Q: What does DFT (r2SCAN) give for tetragonal TiVCu in P4/nmm, tetragonal?
A: The heat of formation is -0.1 eV/atom.

Q: What does DFT (r2SCAN) give for tetragonal MgP2 in P41212, tetragonal?
A: The heat of formation is -0.5 eV/atom.

Task: estimate the r²SCANh result for CaMg8Cd7O16 in P-1.
Answer: heat of formation -2.2 eV/atom

Q: What does DFT (r2SCAN) give for tetragonal ScPd7Si2 in I4/mmm, tetragonal?
A: The heat of formation is -0.8 eV/atom.

Task: estimate the r²SCAN+rVV10 result for 3R-gallium monoselenide.
Answer: heat of formation -0.7 eV/atom
In experiments on GaSe (P-6m2), the formation enthalpy is -159 kJ/mol (298 K).

Q: What does HSE06+D3 give for monoclinic CuHgInTe3 in Cm, monoclinic?
A: The heat of formation is -0.3 eV/atom.

Task: estimate the optB86b-vdW result for Ti3Te2 in I4/mmm.
Answer: heat of formation -0.6 eV/atom

Q: What does DFT (r2SCAN) give for monoclinic CaAg3In2 in C2/m, monoclinic?
A: The heat of formation is -0.3 eV/atom.

Q: What does HSE06+D3 give for Bi3SbTe6 in R3m?
A: The heat of formation is -0.2 eV/atom.

Q: What does r²SCAN0 give for triclinic Y8GaAl7O24 in P-1, triclinic?
A: The heat of formation is -3.6 eV/atom.

Task: estimate the hybrid DFT (HSE06) result for trigonal BaCa2MgSi2O8 in P-3, trigonal.
Answer: heat of formation -3.1 eV/atom

Q: What does DFT (r2SCAN) give for rhombohedral ordered Zr0.5Ti0.5N in R-3m, rhombohedral?
A: The heat of formation is -1.9 eV/atom.

Task: estimate the hybrid DFT (HSE06) result for Sr4CaO5 in I4/m.
Answer: heat of formation -2.8 eV/atom

Task: estimate the DFT (r2SCAN) result for orthorhombic PaCr2B6 in Immm, orthorhombic.
Answer: heat of formation -0.6 eV/atom

Q: What does DFT (r2SCAN) give for K2TiSi3O9 in P63/m?
A: The heat of formation is -3.0 eV/atom.
In the lab, it shows a formation enthalpy of -4395.1 kJ/mol, or -3.0368 eV/atom (wadeite, 298 K, drop-solution calorimetry).

Task: estimate the DFT (r2SCAN) result for orthorhombic Ca2NbO4Cl in Pbcm, orthorhombic.
Answer: heat of formation -3.1 eV/atom

Task: estimate the DFT (r2SCAN) result for wurtzite cadmium monoxide.
Answer: heat of formation -1.2 eV/atom
As measured, CdO (fcc, Fm-3m) has a formation enthalpy of -258.2 kJ/mol (298 K).

Q: What does DFT (r2SCAN) give for tetragonal V5Si2B in I4/mcm, tetragonal?
A: The heat of formation is -0.6 eV/atom.

Q: What does r²SCAN+rVV10 give for monoclinic AuSbTe in C2/m, monoclinic?
A: The heat of formation is 0.0 eV/atom.

Task: estimate the DFT (r2SCAN) result for hexagonal TcRu3 in P63/mmc, hexagonal.
Answer: heat of formation -0.1 eV/atom

Task: estimate the r²SCAN+rVV10 result for tetragonal La16VCu15Sb32 in I-42m, tetragonal.
Answer: heat of formation -0.8 eV/atom

Task: estimate the DFT (r2SCAN) result for Ca3Bi2Te6 in R-3m.
Answer: heat of formation -1.2 eV/atom

Q: What does r²SCANh give for monoclinic cuprous phosphate in C2/m, monoclinic (nonmagnetic calculation)?
A: The heat of formation is -1.3 eV/atom.

Task: estimate the hybrid DFT (HSE06) result for tetragonal Be2SnSiP4 in I-4, tetragonal.
Answer: heat of formation -0.4 eV/atom

Q: What does hybrid DFT (HSE06) give for CdMnSnO4 in P4122?
A: The heat of formation is -1.6 eV/atom.

Q: What does r²SCAN+U give for monoclinic Mn13Ga4Ge2Sb2O28 in C2/m, monoclinic?
A: The heat of formation is -2.0 eV/atom.

Q: What does rev-vdW-DF2 give for rhombohedral LaIn2Se4 in R-3m, rhombohedral?
A: The heat of formation is -0.9 eV/atom.

Task: estimate the r²SCANh result for RaMg7Zn24O32 in P1.
Answer: heat of formation -1.9 eV/atom

Q: What does DFT (r2SCAN) give for orthorhombic YIrSi in Pnma, orthorhombic?
A: The heat of formation is -1.1 eV/atom.

Q: What does DFT (r2SCAN) give for SrGd2BeO5 in Pna21?
A: The heat of formation is -3.4 eV/atom.

Task: estimate the DFT (r2SCAN) result for orthorhombic dirubidium pentafluoroaluminate in Pnma, orthorhombic.
Answer: heat of formation -3.5 eV/atom

Task: estimate the r²SCAN+rVV10 result for trigonal Mg2ZnP2 in P3m1, trigonal.
Answer: heat of formation -0.6 eV/atom